Within GGA-PBE, α-LiIO<sub>3</sub> is found to have a static relative permittivity of 8.3. In experiments on it, the static permittivity is 6.6 (for longitudinal-wave transducer element).
Within GGA-PBEsol, ScCu<sub>2</sub>GaO<sub>4</sub> in P312, #149 (biaxial ε<sub>∥</sub> = +3%, (0001) plane) is found to have a strain energy of 14.22 meV atom⁻¹ and a mean in-plane stress σ<sub>∥</sub> (positive = tensile) of 6.413 GPa.
Nb<sub>2</sub>WMoSe<sub>8</sub> in Imm2, #44 was studied in r2SCAN+rVV10, where its V/N equals 21.5 Å3/atom.
Within PBE+D3(BJ), 2H delafossite AgAlO<sub>2</sub> is found to have an electron effective mass of 0.47 mₑ.
Within rigid-ion Morse (force field), rutile TiO<sub>2</sub> (uniaxially strained by -1% along [100]) is found to have a strain energy of 0.852 meV atom⁻¹ and a σ<sub>uniaxial</sub> (tensile > 0) of -2.600 GPa.
Within GGA-PBEsol, Ga<sub>3</sub>AlS<sub>6</sub> in R3, #146 is found to have an elastic stiffness constant C<sub>13</sub> of 55.25 GPa, an elastic stiffness constant C<sub>33</sub> of 163.9 GPa, an elastic stiffness constant C<sub>44</sub> of 27.46 GPa, a polycrystalline Poisson's ratio ν (Hill average) of 0.330, a polycrystalline longitudinal elastic wave velocity v<sub>l</sub> of 6.029 km s⁻¹ and an aggregate shear-wave velocity V<sub>S</sub> of 3.035 km s⁻¹.
Within LDA, RbYCr<sub>2</sub>O<sub>6</sub> in P4/mmm, #123 (FM state) is found to have a DOS near E<sub>F</sub> (about ±0.4 eV) of 0.433 states/eV per atom, a spin polarisation near the Fermi level of 82.67 % and a largest local magnetic moment (spin contribution) of 1.569 μ_B.
Within LAK, InGaZnO<sub>4</sub> in R3m, #160 (uniaxially strained by -2.4% along [0001]) is found to have a computed electronic band gap of 2.04 eV. As measured, unstrained InGaZnO4 (R-3m) has a band gap of 3.27 eV (powder, optical gap).
Ti<sub>2</sub>WGe<sub>6</sub> in C222, #21 was studied in r²SCAN, where its V/N equals 15.4 Å3/atom.
TiIn in P4/mmm was studied in GGA-PBEsol, where its V/N equals 18.3 Å3/atom.
Within r2SCAN+D3(BJ), Sn<sub>5</sub>MgO<sub>6</sub> in P4mm, #99 (biaxial ε<sub>∥</sub> = +2.25%, (001) plane) is found to have a V/N of 17.7 Å3/atom.
CsNi<sub>2</sub>F<sub>6</sub> in Fd-3m, #227 was studied in PBE+U, where its formation energy equals -2.38 eV atom⁻¹.
Within GGA-PBEsol, HfTiSi4 in Amm2 (+3.6% shear strain between [010] and [100]) is found to have a computed electronic band gap of 0.00 eV.
Within PW91, AgCu2Au in P3m1 (-1.2% biaxial strain in the (10-10) plane) is found to have a DOS near E<sub>F</sub> (about ±0.2 eV) of 0.291 states/eV per atom and a ⟨v<sub>F</sub>⟩ of 11.24 10⁵ m/s.
CdBeSeTe in P3m1, #156 was studied in MACE-MPA-0 (machine-learned potential), where its formation energy equals -0.51 eV atom⁻¹.
HfZrO4 in I-4m2 was studied in GGA-PBE, where its minimum optical phonon frequency ω<sub>min</sub> at the Γ point (imaginary modes negative) equals 127.1 cm^-1 and its ⟨ε<sub>∞</sub>⟩ equals 4.258.